Calculated properties

At the GW (G0W0@LDA) level, trigonal AlB₂P₂Sb (No. 156) shows a computed band-gap energy of 1.06 eV.
At the GGA-PBE level, trigonal YbReMnSb₂ (No. 156) (uniaxial strain ε = +0.75% along [0001]) shows an average transverse strain of -0.337 %.
According to rev-vdW-DF2, Mo3WTe8 (Imm2) (-1% biaxial strain in the (010) plane) has a volume per atom of 25.0 Å³ per atom.
At the PET-OMat-S (machine-learned potential) level, monoclinic Ti₄Nb₄C₅ (No. 8) (biaxially strained by +3.6% in the (001) plane, cell otherwise fixed) shows a strain energy of 44.07 meV/atom and an average of the two in-plane principal stresses (tension taken as positive) of 13.74 GPa.
At the PBE+D3(BJ) level, hexagonal NbWS₂Se₂ (No. 187) (uniaxial strain ε = +1.5% along [0001]) shows a unit-cell parameter a of 3.272 Å, a lattice parameter c of 12.59 Å, a ρ of 7.095 g/cm^3, a mean nearest-neighbour distance of 2.503 Å, a shortest Nb–X distance (X in the first shell) of 2.570 Å and a longest Nb–X distance (X = first-shell neighbor) of 2.570 Å.
According to r2SCAN+D3(BJ), hexagonal TaMo₃S₈ (No. 187) (+4.5% strain along [0001], no Poisson relaxation) has a mean nearest-neighbour distance of 2.420 Å, a shortest S–X distance (X in the first shell) of 2.412 Å and a longest S–X distance (X = first-shell neighbor) of 2.442 Å.
According to RPBE, WMoO4 (Cmmm) (+1.5% uniaxial strain along [010], other dimensions held) has a D(E_F) of 0.304 states/eV per atom.
At the GGA-PBE level, ideal beta-cristobalite GeO₂ shows a volume per atom of 21.3 Å³ per atom. In experiments on GeO2 (P42/mnm), the volume is 9.21 Å³/atom (diffraction).
At the GGA-PBE level, orthorhombic RuCoNiSi₆ (No. 44) (pressurized to 8 GPa) shows a mean density of states in a window of roughly ±0.2 eV centred on E_F of 0.319 states/eV per atom.
At the MACE-MPA-0 (machine-learned potential) level, rhombohedral In₆O (No. 166) shows a formation energy from the elements of -0.21 eV atom⁻¹.
According to GGA-PBEsol, ScCu3In2O6 (C2/m) has an electron effective mass of 0.62 m0.
According to MACE-MPA-0 (machine-learned potential), orthorhombic Sr₂ZrNbO₆ (No. 25) (remark: without LO-TO splitting) has a top zone-centre optical mode of 651 cm-1.
At the GGA-PBE level, trigonal ZnSiN₂ (No. 156) (remark: doubtful) shows an average high-frequency dielectric constant of 6.132.
According to GGA-PBE, MnNiSb (F-43m) (on the lattice of MnPtSb) has a lowest zone-centre optic mode frequency (negative when imaginary) of 115.1 cm-1.
At the r2SCAN meta-GGA level, a sheet of TaSe2 shows a mean density of states in a window of roughly ±0.2 eV centred on E_F of 0.572 states/eV per atom.
According to MACE-MPA-0 (machine-learned potential), hexagonal AuAg₃In₂ (No. 187) (+3.6% isotropic strain within the (0001) plane) has a volume per atom of 20.7 Å³ per atom.